DFT results

Measurements on ZrNi2 (Fd-3m) find a volume of 13.84 Å³/atom (diffraction). At the PBEsol level, cubic Laves phase ZrNi₂ shows a volume of 13.5 Å³ per atom.
At the PBEsol level, Y₃C₂Br (P3̄m1) (+1.5% biaxial strain in the (0001) plane, other dimensions held) shows an energy relative to the unstrained cell of 5.489 meV/atom and a mean in-plane stress, positive in tension of 3.517 GPa.
At the AM05 level, Sr₂RuTaO₆ (strontium ruthenium tantalum oxide) (P4/mmm) shows a density of states within about 0.2 eV of the Fermi level of 0.298 states/eV per atom, a spin polarisation near the Fermi level of -24.61 % and a largest spin moment on one atom of 0.713 μB.
At the PBEsol level, TaTi₃Si₄ (tantalum titanium silicide) (Pmmm) shows a volume of 14.5 Å³ per atom.
When BaTiO3 (Pm-3m) is measured, the volume is 12.86 Å³/atom (diffraction). At the PBE level, cubic BaTiO3 (Pm-3m) shows a volume of 13.0 Å³ per atom.
According to PBE, RbSn2PCl6 (P4/mmm) (+2.4% biaxial strain in the (100) plane) has a density of states within about 0.2 eV of the Fermi level of 1.447 states/eV per atom.
According to r2SCAN+D3(BJ), AlB₃As₄ (Imm2) has an electron effective mass of 0.21 electron masses.
At the rev-vdW-DF2 level, Sn₂S₃Se (P3m1) (at 1 GPa) shows a volume of 23.2 Å³ per atom.